First-principles data

Q: What does HISS give for MgZrIrIn (F-43m)?
A: The computed electronic band gap is 1.22 eV.

Task: estimate the HSE12 result for NiSbAs (Pmn21).
Answer: computed electronic band gap 0.00 eV

Task: estimate the optB88-vdW result for hexagonal SnCuHf (P63mc).
Answer: computed electronic band gap 0.00 eV

Task: estimate the HSE result for rhombohedral lanthanum scandate (R-3) (at the lattice parameters of LaYO3).
Answer: computed electronic band gap 5.31 eV
Experiment gives unstrained LaScO3 (Pnma) a band gap of 6.0 eV (onset of optical conductivity).

Q: What does GGA-PBEsol give for YZrZn4 (F-43m)?
A: The computed electronic band gap is 0.00 eV.

Task: estimate the HSE result for aluminum antimonide ((110)-plane biaxial strain: +2.4%, cell clamped out of plane).
Answer: computed electronic band gap 1.58 eV
In the lab, unstrained AlSb (F-43m) shows a band gap of 1.58 eV (indirect).

Task: estimate the DD-r²SCANH result for tetragonal Pt2Ti2SiGe (P-4m2).
Answer: computed electronic band gap 1.37 eV

Task: estimate the GW (G0W0 from HSE06) result for rhombohedral TiAl2MgO6 (R3) (uniaxially strained by -3.6% along [0001]).
Answer: computed electronic band gap 6.23 eV

Task: estimate the MGGAC result for rhombohedral Ga7As3Sb4 (R3m) (at the lattice parameters of In7As3Sb4).
Answer: computed electronic band gap 0.00 eV

Task: estimate the HISS result for cubic lead scandium niobate (Fm-3m).
Answer: computed electronic band gap 4.21 eV
In experiments on Pb2ScNbO6 (alloy, Pm-3m), the band gap is 3.2 eV (optical absorption edge).

Q: What does HSE give for hexagonal BiBaRb (P63/mmc)?
A: The computed electronic band gap is 0.43 eV.

Task: estimate the r²SCAN+SOC result for rhombohedral Sn2PdBa (R-3m).
Answer: computed electronic band gap 0.00 eV

Task: estimate the SCAN+rVV10 result for rhombohedral SnLa2BaO6 (R3) (at the lattice parameters of SrLa2SnO6).
Answer: computed electronic band gap 4.00 eV

Task: estimate the GAM result for tetragonal AgCs5O2Te (P4/mmm).
Answer: computed electronic band gap 0.75 eV

Q: What does evGW@r²SCAN give for Cu2CdGeTe4 (I-42m) (-0.8% uniaxial strain along [001])?
A: The computed electronic band gap is 0.31 eV.

Q: What does r²SCAN+D4 give for α-magnesium chloride (shear strain of +5.4% between the [1-100] and [11-20] directions)?
A: The computed electronic band gap is 6.42 eV.
In the lab, unstrained MgCl2 (R-3m) shows a band gap of 9.2 eV.

Q: What does DFT-LDA give for cubic Li3Zn (Pm-3m) (at the lattice parameters of ZnAg3)?
A: The computed electronic band gap is 0.00 eV.

Task: estimate the DFT-LDA result for HP-bismuth(III) oxide (P31c) (ε_biax = +0.8% in the (10-10) plane).
Answer: computed electronic band gap 1.34 eV
Experimentally, Bi2O3 (phase not stated) has a band gap of 2.8 eV (n-type).

Q: What does GGA-PBEsol give for AgPdP (F-43m)?
A: The computed electronic band gap is 0.00 eV.

Q: What does HISS give for tetragonal BaSe2S (P-421m) (uniaxially strained by -3% along [100])?
A: The computed electronic band gap is 2.22 eV.

Task: estimate the HISS+SOC result for hexagonal Rh3CaSiGe (P-6m2).
Answer: computed electronic band gap 0.00 eV

Task: estimate the DFT-LDA result for Sc4Ga3N7 (R3m) (on the lattice of Sc4In3N7).
Answer: computed electronic band gap 0.59 eV

Task: estimate the PBEsol+DMFT result for tetragonal GaFe2MoN (P4/mmm).
Answer: computed electronic band gap 0.00 eV

Task: estimate the evGW0@r²SCAN result for AgAlS2 (R-3m).
Answer: computed electronic band gap 2.83 eV
In experiments on AgAlS2 (chalcopyrite, I-42d), the band gap is 3.13 eV.